Calculated properties

r2SCAN predicts that LaSO (space group Cmce, orthorhombic) (+1.5% strain along [100], no Poisson relaxation) (remark: without LO-TO splitting) has a highest zone-center phonon frequency of 499 cm-1. Experimentally, unstrained LaSO (Cmce) has a highest zone-centre phonon of 498 cm⁻¹ (powder, Raman). PET-OMAD-S (machine-learned potential) gives nickel diarsenide (space group C2/c, monoclinic) (uniaxial strain ε = +2% along [001]) (remark: without LO-TO splitting) a highest zone-center phonon frequency of 304 cm-1. LDA predicts that GaAlAsSb (space group P3m1, trigonal) (lattice fixed to that of GaAlPSb) (remark: without LO-TO splitting) has a highest zone-center phonon frequency of 356 cm-1. PET-OMat-S+D3(BJ) (machine-learned potential) predicts that tin(IV) selenide (space group P4$_{2}$/mnm, tetragonal) (remark: without LO-TO splitting) has a highest zone-center phonon frequency of 202 cm-1.